r2SCAN meta-GGA gives ZnAuNiY (R3m, #160) (+2.25% biaxial strain in the (0001) plane) a volume of 18.6 Å³/atom.
DFT (PBEsol) predicts that InTlNa₂Br₄ (P2/m, #10) (+3% uniaxial strain along [100]) has a volume of 30.7 Å³/atom.
DFT (PBEsol) gives LaLu3O4F4 (Imm2) a volume of 13.5 Å³/atom.
rev-vdW-DF2 gives AlB3N4 (Pm) (-1.5% uniaxial strain along [001]) a volume of 7.5 Å³/atom.
HSE06 hybrid DFT predicts that TaNbTe2 (P-62m) has a volume of 21.0 Å³/atom.
LDA+U predicts that SnGaInZnN₄ (Pm, #6) has a volume of 13.0 Å³/atom.
r2SCAN meta-GGA predicts that ZnTe (F-43m) (+0.8% uniaxial strain along [111]) has a volume of 28.7 Å³/atom. In the lab, unstrained ZnTe (F-43m) shows a volume of 28.08 Å³/atom (diffraction).
r2SCAN meta-GGA gives LaAuO2 (R-3m) (+1.5% biaxial strain in the (0001) plane) a volume of 19.7 Å³/atom.
DFT (PBEsol) predicts that ZnAs (Pbca) (at 8 GPa) has a volume of 17.4 Å³/atom. As measured, ZnAs (Pbca) at ambient pressure has a volume of 19.49 Å³/atom (300 K, diffraction).
PBEsol+D3(BJ) gives AlAgSe₂ (P-4m2, #115) (-1.5% biaxial strain in the (001) plane) a volume of 23.1 Å³/atom. In experiments on unstrained AlAgSe2 (I-42d), the volume is 23.83 Å³/atom (diffraction).
HSE06 hybrid DFT gives TiNb2Al2 (P4/mbm) a volume of 16.8 Å³/atom.
AM05 predicts that Zn₂HgCdTe₄ (P-42m, #111) has a volume of 31.4 Å³/atom.
PET-MAD-S 1.6 (machine-learned potential) predicts that Al₃AsSb₂ (P3m1, #156) (-1.6% biaxial strain in the (0001) plane) has a volume of 26.6 Å³/atom.
PET-MAD-S 1.6 (machine-learned potential) gives PdCa₂H₄ (I4/mmm, #139) a volume of 12.4 Å³/atom.
HISS predicts that Mo₄TiNb₃ (P4/mmm, #123) has a volume of 16.2 Å³/atom.
r2SCAN+D3(BJ) gives CdSr₂H₆ (Fm-3m, #225) a volume of 12.8 Å³/atom.
PET-MAD-S 1.6 (machine-learned potential) predicts that Nb2W3Mo4 (P-3m1) (-1% biaxial strain in the (0001) plane) has a volume of 16.1 Å³/atom.
r2SCAN meta-GGA gives stannite-type HgCu₂GeS₄ (-1% biaxial strain in the (110) plane) a volume of 19.7 Å³/atom. As measured, unstrained HgCu2GeS4 (I-42m) has a volume of 19.84 Å³/atom (diffraction).
DFT (PBEsol) predicts that GaAl3N3P (Cm) has a volume of 12.9 Å³/atom.
DFT-LDA predicts that PtCuMoTa (Pmmm, #47) has a volume of 14.4 Å³/atom.
OFR2 predicts that rock-salt ScN (+1.5% biaxial strain in the (110) plane) has a volume of 11.6 Å³/atom. When unstrained ScN (Fm-3m) is measured, the volume is 10.94 Å³/atom (diffraction).
DFT (PBEsol) predicts that BiYK₂S₄ (P2/m, #10) has a volume of 25.8 Å³/atom.
HSE06 hybrid DFT gives Na2HgSiS2Se2 (Fmm2) a volume of 26.4 Å³/atom.
BEEF-vdW predicts that GaAl3N4 (Pmn21) has a volume of 10.9 Å³/atom.